Task: estimate the r²SCAN result for HfZr3N4 (P-6m2) (remark: without LO-TO splitting).
Answer: maximum zone-center phonon frequency (no LO-TO splitting) 634 cm^-1

Task: estimate the GGA-PBE result for antiperovskite Sc3InC (remark: without LO-TO splitting).
Answer: maximum zone-center phonon frequency (no LO-TO splitting) 428 cm^-1

Task: estimate the GGA-PBEsol result for MoTaC2 (P-3m1, no. 164) (remark: without LO-TO splitting).
Answer: maximum zone-center phonon frequency (no LO-TO splitting) 668 cm^-1

Task: estimate the SevenNet-0 (machine-learned potential) result for ScInYN3 (P3m1) (remark: without LO-TO splitting).
Answer: maximum zone-center phonon frequency (no LO-TO splitting) 517 cm^-1

Q: What does GGA-PBEsol give for RbInSe2 (R-3m, no. 166) (remark: without LO-TO splitting)?
A: The maximum zone-center phonon frequency (no LO-TO splitting) is 185 cm^-1.

Q: What does PET-MAD-S 1.6 (machine-learned potential) give for CdCuSi (P6_3/mmc, no. 194) (remark: without LO-TO splitting)?
A: The maximum zone-center phonon frequency (no LO-TO splitting) is 318 cm^-1.

Q: What does PET-MAD-S 1.6 (machine-learned potential) give for AuPd2In (P-3m1) (remark: without LO-TO splitting)?
A: The maximum zone-center phonon frequency (no LO-TO splitting) is 211 cm^-1.

In experiments on unstrained C (diamond, Fd-3m), the highest zone-centre phonon is 1332 cm⁻¹ (single crystal, Raman).
Task: estimate the GGA-PBEsol result for C (Fd-3m) (-0.8% uniaxial strain along [001]) (remark: without LO-TO splitting).
Answer: maximum zone-center phonon frequency (no LO-TO splitting) 1318 cm^-1

Q: What does GGA-PBEsol give for hcp Ag (+1% equibiaxial strain in (0001), other strain components zero) (remark: without LO-TO splitting)?
A: The maximum zone-center phonon frequency (no LO-TO splitting) is 172 cm^-1.

Measurements on unstrained ZnS (F-43m) find a highest zone-centre phonon of 278 cm⁻¹ (at 16 K, by Raman scattering).
Task: estimate the Stillinger-Weber (force field) result for zinc-blende ZnS ((001) biaxial strain, ε = +2.4%) (remark: without LO-TO splitting).
Answer: maximum zone-center phonon frequency (no LO-TO splitting) 467 cm^-1

Q: What does GGA-PBEsol give for TiHfCP (P4/mmm, no. 123) (remark: without LO-TO splitting)?
A: The maximum zone-center phonon frequency (no LO-TO splitting) is 533 cm^-1.

Q: What does GGA-PBEsol give for half-Heusler HfNiSn (remark: without LO-TO splitting)?
A: The maximum zone-center phonon frequency (no LO-TO splitting) is 231 cm^-1.